r²SCAN gives hexagonal Ti2SnN (P6_3/mmc) (biaxially strained by +2% in the (0001) plane) a volume of 14.9 Å³/atom.
PBEsol predicts that tetragonal CaMgSn2Al (I-4m2) (in the CaMgGa2Al lattice) has a density of states within about 0.2 eV of the Fermi level of 0.385 states/eV per atom.
r2SCAN+rVV10 predicts that trigonal K2TiN2 (P-3m1) (biaxially strained by +1.2% in the (0001) plane) has a density of states within about 0.2 eV of the Fermi level of 0.465 states/eV per atom, an energy relative to the unstrained cell of 2.869 meV/atom and a mean in-plane stress, positive in tension of 2.173 GPa.
SevenNet-0 (machine-learned potential) gives hexagonal Rb2NbVS4 (P-6m2) a shear modulus (Hill average) of 34.08 GPa, a Young's modulus (Hill average) of 86.07 GPa, an elastic constant C11 of 99.99 GPa, an elastic constant C12 of 39.97 GPa, an elastic constant C13 of 28.41 GPa and an elastic constant C33 of 156.9 GPa.
PBE0-1/3 predicts that monoclinic BaMnSb2O8 (C2/m) (uud spin arrangement) has a net moment of 0.08 μB/atom.
HSE06 gives RbCdInI4Br2 (C2) (+1.5% biaxial strain in the (001) plane) a volume of 43.8 Å³/atom.
PBEsol gives tetragonal K4Cd4As2BiSb (I4mm) (biaxially strained by -3.6% in the (110) plane) a volume of 27.9 Å³/atom.
PET-MAD-S 1.6 (machine-learned potential) predicts that tetragonal Sr2Zn4GeSi3 (P-4m2) (biaxially strained by +2% in the (001) plane) has an energy relative to the unstrained cell of 5.558 meV/atom and a mean in-plane stress, positive in tension of 2.241 GPa.
PBEsol predicts that Ge3Si3N8 (R3) (-0.75% biaxial strain in the (0001) plane) has a volume of 10.3 Å³/atom.
PET-OMAD-S (machine-learned potential) predicts that hexagonal LaInGa (P6_3/mmc) has an elastic constant C44 of 41.53 GPa, a Poisson's ratio (Hill average) of 0.284, a longitudinal speed of sound in a polycrystal of 3.560 km/s, a transverse speed of sound in a polycrystal of 1.954 km/s and an elastic Debye temperature of 221.7 K.
HSE06 predicts that Zr8Cu2FeNi (P422) (+1.8% shear strain between [001] and [110]) has a calculated band gap of 0.00 eV.
SevenNet-l3i5 (machine-learned potential) gives Au3SbO6 (Cmmm) a lowest optical phonon at the zone centre (negative if imaginary) of -191.9 cm⁻¹.
LDA gives a 2D slab of PbI2 (lead(II) iodide) (-0.5% in-plane biaxial strain) a calculated band gap of 2.47 eV.
HSE06 predicts that hexagonal NbB2 (niobium diboride) (P6/mmm) (in the WB2 lattice) has a calculated band gap of 0.00 eV. Experiment gives unstrained NbB2 (AlB2 type, P6/mmm) a band gap of 0 eV (a metal, no gap).
r²SCAN predicts that tetragonal Cs2KVF7 (P4/mbm) has a net moment of 0.09 μB/atom.
HSE06 gives cubic Zn6MnO8 (Fm-3m) a largest spin moment on one atom of 3.016 μB.
PBEsol predicts that orthorhombic Cs2Rh2NiS4 (Cmcm) has a density of states within about 0.4 eV of the Fermi level of 0.542 states/eV per atom, a spin polarisation near the Fermi level of -0.61 %, a largest spin moment on one atom of 0.160 μB and an energy relative to the Fmmm order of -6.540 meV/atom.
SevenNet-0 (machine-learned potential) gives NdRu2CP (Cmcm) a volume of 15.4 Å³/atom.
HSE12s gives monoclinic C7H3F2As (P2_1/m) a calculated smallest direct gap of 3.259 eV.
HSE06 predicts that tetragonal CdS (cadmium sulphide) (P4_2/mnm) has a calculated smallest direct gap of 2.359 eV. In experiments on CdS (wurtzite, P63mc), the band gap is 2.5 eV.
r²SCAN predicts that orthorhombic Ti6CuRhPt4 (Fmmm) has a volume of 15.0 Å³/atom.
GAM predicts that trigonal TiNiB (P-3m1) has a volume of 11.1 Å³/atom.
rMS-RPBEl predicts that trigonal In3GaPAs3 (P3m1) (biaxially strained by -1.5% in the (0001) plane) has an energy relative to the unstrained cell of 5.483 meV/atom and a mean in-plane stress, positive in tension of -2.225 GPa.
r²SCAN predicts that tetragonal Hf3Pt4 (I4/mmm) has an energy of formation of -1.06 eV/atom.
TM predicts that bcc tungsten (uniaxial strain ε = -0.5% along [110]) has a volume of 15.8 Å³/atom. Experimentally, unstrained W (Im-3m) has a volume of 15.85 Å³/atom (diffraction).
N12-SX predicts that orthorhombic Ba2Fe13O22 (Cmce) has a net moment of 1.62 μB/atom.
HSE06 gives monoclinic SrBa2YTe4 (P2/m) a bulk modulus of 39 GPa.
PBEsol predicts that orthorhombic Ta6V2Au (Immm) has an elastic Debye temperature of 276.5 K.
LDA gives rhombohedral IrCo2Ni2Si10 (R3m) an energy of formation of -0.54 eV/atom.
PBE0 predicts that trigonal RbNaGeF6 (P312) has a calculated smallest direct gap of 9.210 eV.
PBEsol predicts that orthorhombic Mg3ZnO4 (Cmmm) (in the Mg3MnO4 lattice) has a bulk modulus of 147 GPa.
r2SCAN+D3(BJ) gives orthorhombic CN6O (Pnma) (under 1 GPa) an onset of strong absorption (10 per μm) of 3.977 eV, a reflectance at 589 nm of 11.89 %, a refractive index at 589 nm of 2.053, an extinction coefficient at 589 nm of 0.000, a refractive index at 193 nm of 2.004 and an extinction coefficient at 193 nm of 0.461.